According to LDA, FrK2TaO4 (I-42m) has a volume of 20.4 Å³/atom.

According to HSE06, trigonal CsKHgF6 (P3m1) has a lowest optical phonon at the zone centre (negative if imaginary) of -628.2 cm⁻¹.

According to LDA, half-Heusler HfIrBi has a shear modulus (Hill average) of 61.11 GPa, a Young's modulus (Hill average) of 162.7 GPa, an elastic constant C11 of 244.8 GPa, an elastic constant C12 of 119.1 GPa, an elastic constant C44 of 59.98 GPa and a Poisson's ratio (Hill average) of 0.332.

According to PET-MAD-S 1.6 (machine-learned potential), Cd4HgTe5 (R3m) (+3% shear strain between [11-20] and [0001]) has a lowest optical phonon at the zone centre (negative if imaginary) of 17.29 cm⁻¹.

According to PBEsol, orthorhombic ordered Ga0.75Al0.25P0.25As0.75 (Pmm2) (under uniaxial strain of +0.75% in the [010] direction) has a volume of 22.1 Å³/atom.

According to MACE-MPA-0 (machine-learned potential), LaAu4In (F-43m) has a bulk modulus of 83 GPa.

At the r2SCAN level, orthorhombic RuGa2 (Fddd) (+2.25% (001) biaxial strain, out-of-plane dimension fixed) shows a mean distance to the nearest neighbour of 2.571 Å, a shortest distance from Ga to its first shell of neighbours of 2.571 Å and a longest distance from Ga to its first shell of neighbours of 2.863 Å.

According to r2SCAN+rVV10, tetragonal Sr3PbSe4 (P4/mmm) (+1% (001) biaxial strain, out-of-plane dimension fixed) has a computed smallest direct gap of 1.627 eV.

At the PET-MAD-S 1.6 (machine-learned potential) level, orthorhombic ordered CdPbS1.5Se0.5 (Pmm2) shows a formation energy of -0.59 eV/atom.

According to r2SCAN, wurtzite BAs (P63mc) (under uniaxial strain of -4.5% in the [0001] direction) has a volume of 13.2 Å³/atom. Experiment gives unstrained BAs (F-43m) a volume of 13.63 Å³/atom (diffraction).

According to PET-MAD-S 1.6+D3(BJ) (machine-learned potential), monoclinic ordered Sr0.75Ca0.25Se2 (P2) (under uniaxial strain of +0.8% in the [001] direction) has a lowest optical phonon at the zone centre (negative if imaginary) of 51.60 cm⁻¹.

At the PET-OMAD-S (machine-learned potential) level, stannite-type Cu2ZnSiTe4 (under uniaxial strain of +1.5% in the [110] direction) (remark: without LO-TO splitting) shows a highest zone-center phonon of 339 cm-1.

At the PBEsol level, hexagonal Au2Sn3In (P-6m2) shows a formation energy of -0.05 eV/atom.

At the r2SCAN-L level, orthorhombic Cu2SiS3 (Cmc21) (ε_biax = +0.75% in the (010) plane) shows an energy relative to the unstrained cell of 0.831 meV/atom and a mean in-plane stress, positive in tension of 1.099 GPa.

According to r2SCAN, monoclinic YScCu2Te4 (P2/m) has a formation energy of -0.99 eV/atom.

According to AM05, Ta2Nb2CN (P3m1) (+2% biaxial strain in the (11-20) plane) has a density of states within about 0.2 eV of the Fermi level of 0.383 states/eV per atom, an energy relative to the unstrained cell of 16.38 meV/atom and a mean in-plane stress, positive in tension of 9.686 GPa.